Calculated properties

* GaIn2BP4 (space group Pm): vdW-DF-cx calculated electronic band gap 0.2 eV
* ordered MoSe<sub>0.5</sub>Te<sub>1.5</sub> (space group No. 187): WC calculated electronic band gap 0.3 eV
* O<sub>2</sub>Si (space group No. 9), under uniaxial strain of -1.5% in the [100] direction: Tersoff (force field) average volume per atom 16 A^3/atom; vs measured: unstrained O2Si (Cc): volume = 14.74 Å³/atom (diffraction)
* ordered Si<sub>0.5</sub>Ge<sub>0.5</sub> (space group No. 186): GGA-PBE average volume per atom 22 A^3/atom
* Ga<sub>3</sub>Ge<sub>2</sub> (space group No. 127): GGA-PBE average volume per atom 20 A^3/atom
* CuN<sub>2</sub>O<sub>10</sub>V<sub>2</sub> (space group No. 14): r²SCAN maximum local spin moment 0.920 μB
* tetragonal H<sub>2</sub>Ti: LAK electronic density of states near the Fermi level (within about 0.2 eV) 0.322 states/eV per atom, direction-averaged Drude plasma frequency 3.193 eV, bare in-plane plasma frequency ω<sub>p</sub>,ab 3.149 eV, c-axis Drude plasma frequency 3.281 eV, ρ<sub>0λ</sub> averaged over transport directions 16.79 10⁻¹⁶ Ω m², basal-plane ρλ 17.37 10⁻¹⁶ Ω m²
* B2 RuAl (space group Pm-3m): CHGNet 0.3.0 (machine-learned potential) average volume per atom 13 A^3/atom; vs measured: volume = 13.39 Å³/atom (diffraction)